Calculated properties

B20 MnSi (space group P213), +1% biaxial strain in the (001) plane, other dimensions held by revTPSS => net magnetic moment μ 0.5 Bohr magnetons per atom [experiment: unstrained MnSi (P213): saturation moment per atom = 0.2 μB (below Curie temperature)]
monoclinic TaPb₂LaO₆ (space group C2/m, No. 12), +3% biaxial strain in the (001) plane by MACE-MPA-0 (machine-learned potential) => atomic volume 16 A^3/atom
hexagonal gallium(II) sulfide, -2.25% biaxial strain in the (0001) plane by PBE+D3(BJ) (remark: without LO-TO splitting) => ω_max(Γ) 374 cm-1 [experiment: unstrained GaS (β, P63/mmc): highest zone-centre phonon = 357.6 cm⁻¹ (298 K, A1g mode, Raman)]
WMoSi4 (space group P2), +1.5% biaxial strain in the (100) plane by GGA-PBEsol => atomic volume 14 A^3/atom
rhombohedral silver chromium diselenide (AgCrSe₂) (space group R3m, No. 160), spins ferromagnetic by LDA (VWN) => calculated VBM–CBM gap 0.2 eV [experiment: AgCrSe2 (ordered layered phase, R3m): band gap = 0.5 eV (single crystal, optical conductivity from reflectivity)]
bcc chromium by GGA-PBEsol => DOS near E_F (about ±0.2 eV) 0.688 states/eV per atom, Fermi-surface average of v_F 5.368 10⁵ m/s, polycrystalline shear modulus in the Voigt-Reuss-Hill approximation 143.7 GPa, VRH-averaged elastic modulus E 368.8 GPa, elastic constant C11 549.1 GPa, elastic constant C12 150.9 GPa [experiment: shear modulus = 115.4 GPa, Young's modulus = 289 GPa (293 K), C11 = 350 GPa (single crystal, 293 K), C12 = 67 GPa (bcc)]
WO3 (space group Pm-3m), -3% biaxial strain in the (110) plane by GGA-PBEsol => atomic volume 13 A^3/atom [experiment: unstrained WO3 (P21/c): volume = 13.22 Å³/atom (diffraction)]
SrZrO3 (space group Pnma) by LDA => calculated VBM–CBM gap 3.6 eV
trigonal tellurium (space group P3₁21, No. 152) by GGA-PBE => calculated VBM–CBM gap 0.2 eV [experiment: band gap = 0.33 eV]
hexagonal ordered Sn₀.₅Si₀.₅C (space group P6₃mc, No. 186), -1.6% biaxial strain in the (0001) plane by PBE+D3(BJ) => elastic strain energy 8.760 meV/atom, mean in-plane stress (negative in compression) -6.859 GPa
Yb2RbTlS2Se2 (space group R3m), -3.6% biaxial strain in the (0001) plane by GGA-PBEsol (remark: doubtful) => DOS near E_F (about ±0.2 eV) 1.487 states/eV per atom, elastic strain energy 14.89 meV/atom
tetragonal TiFeLa₂O₆ (space group P4/mmm, No. 123) by GGA-PBEsol => DOS near E_F (about ±0.2 eV) 0.395 states/eV per atom, spin polarization near the Fermi level -59.56 %
orthorhombic AlInPSb (space group Pmm2, No. 25) by HSE06@PBE => calculated VBM–CBM gap 0.8 eV
SnPtS2Se2 (space group P3m1) by r²SCAN+rVV10 => atomic volume 22 A^3/atom
trigonal Ge₅Si₂C (space group P3m1, No. 156), +3% uniaxial strain along [11-20] by GFN1-xTB (tight binding) => DOS near E_F (about ±0.2 eV) 0.113 states/eV per atom, elastic strain energy 3.239 meV/atom, uniaxial stress σ (positive in tension) 1.916 GPa
orthorhombic TaHfSi (space group Amm2, No. 38) by GGA-PBEsol => calculated VBM–CBM gap 0.0 eV
monoclinic ordered Sn₀.₀₆₂₅Si₀.₄₃₇₅Ge₀.₅ (space group Cm, No. 8), -1.2% biaxial strain in the (100) plane by GGA-PBE => calculated VBM–CBM gap 0.3 eV
trigonal Mg₃Cd₃SSe₅ (space group P3m1, No. 156) by LAK (remark: doubtful: it includes the strain energy of another functional's geometry) => formation energy per atom -1.1 eV atom⁻¹
rutile tellurium dioxide by PET-OMAD-S (machine-learned potential) => atomic volume 15 A^3/atom [experiment: volume = 14.50 Å³/atom (diffraction)]
trigonal Hf₃SnPb₂O₉ (space group P3̄m1, No. 164) by MACE-MPA-0 (machine-learned potential) => formation energy per atom -2.7 eV atom⁻¹
W3MoSe2Te6 (space group Pm) by SCAN (remark: doubtful: it includes the strain energy of another functional's geometry) => formation energy per atom -0.2 eV atom⁻¹
cubic lead titanate (space group Pm3̄m, No. 221), started as Pmmm by PBE+U => bulk elastic modulus 178 GPa [experiment: PbTiO3 (P4mm): bulk modulus = 81.56 GPa]
trigonal NbVC (space group P3m1, No. 156) by PET-OMat-S (machine-learned potential) => elastic constant C44 55.46 GPa, Poisson's ratio (Voigt–Reuss–Hill average) 0.339, longitudinal sound velocity v_l (polycrystalline) 6.679 km/s, aggregate shear-wave velocity V_S 3.300 km/s, Debye temperature derived from elastic moduli 473.5 K
trigonal ordered TaS₀.₂₅Se₁.₇₅ (space group P3m1, No. 156) by PBE+D3(BJ) => a-axis length 3.410 angstrom, unit cell dimension c 24.74 angstrom, ρ 8.724 g/cm^3, average nearest-neighbor distance ⟨d_NN⟩ 2.573 angstrom
diamond-cubic germanium (space group Fd3̄m, No. 227) by LDA (remark: without LO-TO splitting) => ω_max(Γ) 296 cm-1 [experiment: highest zone-centre phonon = 300.7 cm⁻¹ (diamond, single crystal, 298 K, Raman scattering)]
orthorhombic neodymium oxychloride (NdOCl) (space group Cmme, No. 67), +2% uniaxial strain along [100] by GGA-PBE => a-axis length 5.774 angstrom, b-axis length 5.691 angstrom, unit cell dimension c 6.846 angstrom, ρ 5.777 g/cm^3, average nearest-neighbor distance ⟨d_NN⟩ 2.611 angstrom, shortest bond length from O to its first coordination sphere 2.346 angstrom
tetragonal AlGaSc₃N₅ (space group I4mm, No. 107), -0.75% biaxial strain in the (001) plane by r²SCAN => directional harmonic mean hole mass ⟨1/m_h*⟩⁻¹ 0.342 m0, elastic strain energy 1.653 meV/atom, mean in-plane stress (negative in compression) -3.196 GPa
tetragonal Al₅N₂P₂As (space group I4̄m2, No. 119) by MACE-MPA-0 (machine-learned potential) (remark: doubtful: it relaxed to a cell whose proportions differ from the given one's by over 8%) => bulk elastic modulus 105 GPa
tetragonal Sn₂TiZrBa₄O₁₂ (space group I4/mmm, No. 139), +1% biaxial strain in the (100) plane by GGA-PBEsol => electron effective mass 0.30 m0
monoclinic KCsGe₂Br₆ (space group Pm, No. 6), -2% uniaxial strain along [100] by GGA-PBEsol => electron effective mass 0.51 m0
orthorhombic SnMnLiO₄ (space group Imma, No. 74) by PBE+U => net magnetic moment μ 0.0 Bohr magnetons per atom
hexagonal SbB₅N₆ (space group P6̄m2, No. 187) by r²SCAN+rVV10 => calculated VBM–CBM gap 0.0 eV